MACE-MPA-0 (machine-learned potential) predicts that MnHfSi (#63) has a Debye temperature (elastic) of 401.5 K. PBEsol predicts that La3Ti2N3O4 (#119) (external pressure of 4 GPa) has an orientationally averaged effective hole mass (harmonic average) of 0.564 m_0. PBEsol gives ZrTi2N3 (#10) (-1.2% uniaxial strain parallel to [010]) a lattice parameter a of 5.328 Å, a b lattice parameter of 3.033 Å, a c-axis lattice parameter of 7.543 Å, a crystallographic density Dx of 6.238 g/cm^3, an average distance from each atom to its closest neighbor of 2.140 Å and a minimum first-shell coordination distance d_min of Ti of 2.097 Å. PET-OMat-S (machine-learned potential) predicts that a two-dimensional structure of GeBi2S2Te2 has a minimum optical phonon frequency ω_min at the Γ point (imaginary modes negative) of 26.93 cm^-1. LDA predicts that 4H-silicon carbide (+1.5% (0001) biaxial strain) has a strain energy Es of 7.777 meV atom⁻¹ and a mean in-plane stress (negative in compression) of 8.775 GPa. PBEsol gives Co4AgPdSn2 (#160) a crystallographic density Dx of 10.07 g/cm^3, an average distance from each atom to its closest neighbor of 2.566 Å, a lattice parameter a of 4.330 Å, a c-axis lattice parameter of 20.95 Å and a mean first-shell distance at the Co site of 2.738 Å. LDA predicts that RbVBr3 (#194) has a largest local spin magnetic moment μ_spin of 2.473 μB. In experiments on RbVBr3 (P63/mmc), the ordered moment is 1.53 μB (for V, neutron diffraction). WC predicts that ordered Ba0.5Sr0.5RuO3 (#44) has a calculated band gap Eg of 0.00 eV. PBEsol predicts that elemental silver (Ag) has a DOS near EF (about ±0.2 eV) of 0.263 states/eV per atom, an average electron speed at the Fermi level of 14.21 10⁵ m/s and a melting point of 1180 K. Experimentally, Ag (Fm-3m) has a melting point of 960.8 °C (ccp). PBE predicts that ordered NbAs0.5P1.5 (#8) (-1.5% uniaxial strain parallel to [001]) has a calculated band gap Eg of 0.00 eV. PET-MAD-S 1.6 (machine-learned potential) predicts that barium titanium oxide (BaTiO3) (#221) (keeping the BaTaO3 lattice) has an incompressibility of 130 GPa. When unstrained BaTiO3 (cubic perovskite, Pm-3m) is measured, the bulk modulus is 200 GPa. HSE06 predicts that Mg4HfTiO8 (P2221) (+2.4% biaxial strain in the (001) plane) has a calculated Eg^dir of 5.359 eV. PBE gives Ge9Si5 (#160) an orientationally averaged effective hole mass (harmonic average) of 0.093 m_0. PBEsol predicts that ordered Al0.75In0.25P (#215) has a lattice parameter a of 5.567 Å, a crystallographic density Dx of 3.076 g/cm^3, an average distance from each atom to its closest neighbor of 2.395 Å, a minimum first-shell coordination distance d_min of Al of 2.378 Å and a distance from aluminum to the furthest atom in its first coordination sphere of 2.378 Å. PET-OMat-S (machine-learned potential) predicts that ZrMoGeSi3 (#38) has an atomic volume of 15.4 A^3/atom. SCAN gives GaAlN2 (P4/mmm) an atomic volume of 8.8 A^3/atom. PET-OMat-S (machine-learned potential) gives ordered Si0.5Ge0.5 (#51) (-0.5% (001) biaxial strain) (remark: without LO-TO splitting) a highest-frequency Γ mode without LO–TO splitting of 472 cm^-1. When Si0.5Ge0.5 (diamond-type random alloy, Fd-3m) is measured, the highest zone-centre phonon is 490 cm⁻¹ (film, 300 K, Raman scattering). TPSS predicts that rock-salt TbSe (Fm-3m) has a DOS near EF (about ±0.2 eV) of 3.671 states/eV per atom, an average electron speed at the Fermi level of 0.829 10⁵ m/s, a spin polarization near the Fermi level of -90.49 % and a largest local spin magnetic moment μ_spin of 5.423 μB. In the lab, TbSe (Fm-3m) shows an ordered moment of 7.5 μB (for Tb, 4.2 K). r2SCAN gives MgAl2CGe (P3m1) (+2.4% uniaxial strain along [0001]) a lattice parameter a of 3.729 Å, a c-axis lattice parameter of 6.447 Å, a crystallographic density Dx of 3.484 g/cm^3, an average distance from each atom to its closest neighbor of 2.284 Å, a minimum first-shell coordination distance d_min of Mg of 2.703 Å and a distance from magnesium to the furthest atom in its first coordination sphere of 2.966 Å. PBEsol gives ordered CuSn0.5Ge0.5O3 (#146) an incompressibility of 194 GPa. MS2 gives ordered In0.5GaAl0.5O3 (#146) a calculated band gap Eg of 2.91 eV. PBE predicts that CdHgZnTe3 (#156) has a G_VRH of 14.40 GPa, a Hill-averaged Young's modulus of 38.17 GPa, an elastic constant C11 of 55.43 GPa, an elastic constant C12 of 28.99 GPa, an elastic constant C13 of 22.83 GPa and an elastic constant C33 of 67.55 GPa. PBEsol gives fluorite titania a calculated Eg^dir of 1.851 eV. Measurements on TiO2 (anatase, I41/amd) find a smallest direct gap of 3.5 eV. MS2 predicts that rock-salt ZrN (Fm-3m) has a DOS near EF (about ±0.2 eV) of 0.325 states/eV per atom and an average electron speed at the Fermi level of 10.39 10⁵ m/s. PBE gives ordered K0.5Li0.5TaO3 (#25) (+1.6% uniaxial strain parallel to [010]) an atomic volume of 13.1 A^3/atom. LDA gives full-Heusler MnCo2Ge an incompressibility of 246 GPa. PBEsol gives TiNb4C2N3 (R-3m) (at 5 GPa) a calculated band gap Eg of 0.00 eV. PBEsol gives AgCu2Sn (#187) an atomic volume of 16.2 A^3/atom. LAK predicts that Mn3SeO6 (#146) has a largest local spin magnetic moment μ_spin of 4.482 μB. vdW-DF-C09 predicts that CdGeI4 (Pm) (-2.25% uniaxial strain along [010]) has a calculated Eg^dir of 2.216 eV. PBEsol predicts that TiCo6Ge3Si3 (#156) (biaxially strained by -3% in the (0001) plane, cell otherwise fixed) has a net magnetic moment μ of 0.03 μB per atom. PBE predicts that hawleyite (cadmium(II) sulfide) (+1% (001) biaxial strain) has a minimum optical phonon frequency ω_min at the Γ point (imaginary modes negative) of 210.9 cm^-1.